Computed values

Formula	Space group	Case	lab value	Functional	Remark	Result
cadmium metastannate	R3c, #161	neutral fluorine interstitial, 40 atoms per supercell	-	HSE06 hybrid DFT	-	largest shift of a host atom 0.768 Å
Sr<sub>2</sub>Hf<sub>3</sub>S<sub>8</sub>	C2/m, #12	oxygen substituting for sulfur (site 2 of 3), 1 out of 16	-	SevenNet-l3i5+D3(BJ) (machine-learned potential)	-	substitution energy -2.23 eV
VMoS2Te2	Cm	-	-	rev-vdW-DF2	-	net moment 0.11 μB/atom
fluorite-type CoSi2	Fm-3m	Pd substituting for Si, 1 in 32	-	DFT (PBEsol)	doubtful	substitution energy 1.47 eV
MgZr4Zn	P4/mmm	(110) surface, 8.9 Å film	-	r2SCAN meta-GGA	-	work function 3.83 eV
Ca<sub>8</sub>Sb<sub>5</sub>Te	I-4, #82	lead substituting for antimony (site 1 of 2), 1 out of 10	-	DFT (PBEsol)	-	substitution energy 1.46 eV
stannite-type Cu<sub>2</sub>HgSnSe<sub>4</sub>	-	rhenium substituting for copper, 1 out of 8	-	r2SCAN meta-GGA	-	lattice constant a 5.871 Å; lattice constant c 11.73 Å; mean distance from the doped site to its 4 nearest neighbours 2.372 Å; change in volume per atom 2.349 %
(100) Mg<sub>2</sub>LaZn<sub>4</sub> surface	I4/mmm, #139	film 6.9 angstroms in thickness	-	r2SCAN meta-GGA	-	work function 4.08 eV
Mg3Pd12Ag	P4/mmm	neutral H interstitial, 32-atom cell	-	DFT (PBEsol)	-	density of states within about 0.4 eV of the Fermi level 0.836 states/eV per atom
Cu<sub>2</sub>MgSnSTe<sub>3</sub>	Cm, #8	-	-	r2SCAN meta-GGA	-	volume 27.3 Å³/atom
ordered GeS<sub>0.5</sub>Se<sub>0.5</sub>	P3m1, #156	neutral sulfur-on-selenium antisite (site 1 of 3), 48 atoms per supercell	undoped GeS0.5Se0.5 (alloy, Pnma): band gap = 1.38 eV (polarised absorption and photoreflectance)	HSE06 hybrid DFT	-	computed widest gap near the Fermi level 0.374 eV; computed gap between filled and empty levels 0.374 eV
PdZn<sub>7</sub>	Fm-3m, #225	indium substituting for zinc (next to 12 Zn), 1 out of 28	-	DFT (PBEsol)	doubtful	substitution energy 0.87 eV